Crystal & Space group & Case & Method & Remark & Result & experiment \\
\hline
TaMo$_3$S$_8$ & P-6m2 & biaxially strained by -1.5% in the (0001) plane, cell otherwise fixed & r2SCAN+D3(BJ) & - & average nearest-neighbor distance ⟨d$_{NN}$⟩ 2.405 Å; min. Ta–1NN distance 2.429 Å; longest Ta–X distance (X = first-shell neighbor) 2.429 Å & - \\
wurtzite copper(I) iodide & - & - & GW (G₀W₀@PBEsol) & - & computed smallest direct gap 2.006 eV & CuI (F-43m): band gap = 2.95 eV (298 K) \\
Zr$_2$FePt$_3$ & R-3m & - & optB88-vdW & doubtful & volume 17 Å³ per atom & - \\
WMo$_2$Si$_6$ & C222 & uniaxial strain ∥ [010]: -0.8% & TPSS & - & volume 13 Å³ per atom & - \\
Si6GeC5 & P31m & +3% uniaxial strain along [11-20], other dimensions held & DFT (r2SCAN) & doubtful & E$_{strain}$ 13.23 meV per atom & - \\
Y$_3$CuAg$_2$Mg$_3$ & Amm2 & - & PET-OMAD-S (machine-learned potential) & - & volume 22 Å³ per atom & - \\
Nd3Co2Ge3 & Cmcm & - & DFT-PBE & - & volume 21 Å³ per atom & - \\
TiTaRe$_2$ & Pmmm & - & LAK & doubtful: it includes the strain energy of another functional's geometry & formation energy per atom -0.3 eV atom⁻¹ & - \\
MgHg2S2Se & P3m1 & - & DFT-PBEsol & - & compression modulus 55 GPa & - \\
TiRuO$_4$ & P2$_1$/c & biaxial ε$_∥$ = +1%, (010) plane & DFT-PBE & - & net magnetic moment μ 0.1 Bohr magnetons per atom & - \\
Cr$_2$Ni$_3$Zn & P4/mmm & - & DFT-PBEsol & - & spin polarisation in the vicinity of the Fermi level 3.98 % & - \\
L11 PtPd & - & - & DFT-PBE & - & volume 15 Å³ per atom & - \\
Pb$_2$TiSnO$_6$ & Pmm2 & biaxial ε$_∥$ = -1%, (100) plane & DFT-PBEsol & - & orientationally averaged effective hole mass (harmonic average) 0.531 m0; E$_{strain}$ 2.149 meV per atom; mean in-plane normal stress in the tension-positive convention -2.380 GPa & - \\
Sc$_4$Ga$_3$BN$_8$ & Pm & - & DFT-PBE & - & computed smallest direct gap 2.316 eV & - \\
CoGeO3 & C2/c & spins ferromagnetic & DFT (r2SCAN) & - & net magnetic moment μ 0.6 Bohr magnetons per atom & - \\
iron(II) oxide & Fm-3m & - & DFT (LDA) & doubtful: it includes the strain energy of another functional's geometry & formation energy per atom -1.0 eV atom⁻¹ & formation enthalpy = -1.409 eV/atom (298 K) \\
HfGeSi2O8 & Imm2 & at 10 GPa & DFT-PBEsol & - & orientationally averaged effective hole mass (harmonic average) 1.499 m0 & - \\
WC-type tantalum carbide & - & - & DFT-PBEsol & - & compression modulus 310 GPa & TaC (Fm-3m): bulk modulus = 330 GPa \\
Ruddlesden–Popper Ca$_3$Mn$_2$O$_7$ & Cmc2$_1$ & uniaxial strain ∥ [001]: -1.5% & DFT-PBEsol & - & CBM effective mass 0.59 m0 & - \\
Mo5As4 & I4/m & - & DFT (LDA) & - & density of states within about 0.2 eV of the Fermi energy 0.479 states/eV per atom & - \\
CaSO4 & Pmn21 & - & DFT-PBEsol & - & theoretical density 2.953 g cm⁻³; average nearest-neighbor distance ⟨d$_{NN}$⟩ 1.618 Å; lattice parameter along the a axis 6.867 Å; b 4.740 Å; unit-cell parameter c 4.704 Å; average Ca-site bond length (6 nearest neighbors) 2.433 Å & CaSO4 (orthorhombic, Cmcm): density = 2.96 g/cm³ (298 K) \\
Ga$_4$Al$_2$P$_5$Sb & Cm & biaxially strained by +1.6% in the (010) plane, cell otherwise fixed & vdW-DF-C09 & doubtful & CBM effective mass 0.15 m0 & - \\
arsenic triselenide & - & 2D form, cell parameters taken from Sb$_2$Se$_3$ & RPBE & - & valence band maximum below the vacuum level 5.4 eV & - \\
TbCuIn & P-62m & -0.75% biaxial strain in the (0001) plane & PET-OMat-S (machine-learned potential) & - & volume 21 Å³ per atom & - \\
CsCl-type sodium chloride & - & - & DFT-PBE & - & mean clamped-ion dielectric constant 2.705; directionally averaged long-wavelength refractive index 1.645; refractive index difference n$_e$ − n$_o$ 0.000 & NaCl (Fm-3m): electronic permittivity = 2.33 (square of refractive index), refractive index = 1.542 (powder, at 589 nm, grain immersion in white light) \\
La$_3$YO$_6$ & Pm & biaxial ε$_∥$ = -0.5%, (001) plane & BLYP & doubtful & CBM effective mass 1.80 m0 & - \\
Mn2Co3Ni3 & P4mm & - & DFT-PBE & - & volume 11 Å³ per atom & - \\
CdMg$_3$S$_2$Se$_2$ & Cmm2 & biaxial ε$_∥$ = +0.75%, (001) plane & DFT-PBEsol & - & longest Se–X distance (X = first-shell neighbor) 2.620 Å; out-of-plane strain ε$_⊥$ for the (001) orientation -1.113 % & - \\
IrPtNi$_2$Si$_4$ & Pm & +1% axial strain along [001] at fixed cross-section & DFT (r2SCAN) & - & average nearest-neighbor distance ⟨d$_{NN}$⟩ 2.357 Å; min. Ir–1NN distance 2.329 Å; longest Ir–X distance (X = first-shell neighbor) 2.868 Å & - \\
24R-silicon carbide & - & uniaxial strain ∥ [11-20]: +0.75% & DFT-PBE & - & orientationally averaged effective hole mass (harmonic average) 0.630 m0; E$_{strain}$ 0.776 meV per atom; axial stress under uniaxial loading (tensile positive) 3.359 GPa & unstrained SiC (alpha, wurtzite, P63mc): hole mass = 1 m_e (300 K) \\
SnGe$_3$Si$_8$ & P3m1 & - & DFT-PBEsol & doubtful: it includes the strain energy of another functional's geometry & formation energy per atom 0.1 eV atom⁻¹ & - \\
TiO2 & P3121 & - & DFT-PBEsol & - & formation energy per atom -3.0 eV atom⁻¹ & TiO2 (rutile, P42/mnm): formation enthalpy = -942 kJ/mol, or -3.25 eV/atom (298 K) \\